DFT results

HSE predicts that NaZnAs [P-6m2] has a formation energy from the elements of -0.5 eV per atom. r²SCAN gives Be3Zn3S5Se [P3m1] (remark: without LO-TO splitting) a highest Γ-point phonon frequency of 628 1/cm. HSE gives TaNb2W2Ti [Cmmm] (remark: without LO-TO splitting) a highest Γ-point phonon frequency of 201 1/cm. HSE gives Mg3ZnO4 [P3m1] (+1.5% biaxial (0001) strain at constant perpendicular cell length) a calculated E_g of 3.8 eV. GGA-PBEsol predicts that Pt2AgB [P-3m1] has a V/N of 14 A^3/atom. GGA-PBEsol gives Y2AuAg3 [P4mm] a V/N of 20 A^3/atom. r²SCAN predicts that K2Na2ZrS3Se [Cm] (remark: without LO-TO splitting) has a highest Γ-point phonon frequency of 381 1/cm. r2SCAN+D3(BJ)-ATM predicts that K2LiAlH6 [Fm-3m] (-0.8% (001) biaxial strain) has a min. optical phonon freq. at Γ (imag. as negative) of 159.7 1/cm, a mean electronic dielectric constant ε_∞ of 3.293, a n_avg (long-wavelength limit, mean over directions) of 1.815 and a birefringence Δn (n_e − n_o) of 0.007. HISS gives HgBe2ZnS2Se2 [Cmm2] a bulk modulus B_0 of 78 GPa. TM gives AlB4N5 [I-4] (+4.5% biaxial (001) strain at constant perpendicular cell length) a ΔE vs. the undeformed cell of 60.18 meV/atom and a mean in-plane stress (negative in compression) of 29.85 GPa. When unstrained BiVO4 (Pbcn) is measured, the volume is 13.44 Å³/atom (diffraction). r2SCAN+rVV10 predicts that tetragonal scheelite BiVO4 [I41/a] (+1.5% biaxial strain in the (110) plane) has a V/N of 13 A^3/atom. r2SCAN+rVV10 predicts that La2AlTe [P4/mmm] has a formation energy from the elements of -1.0 eV per atom.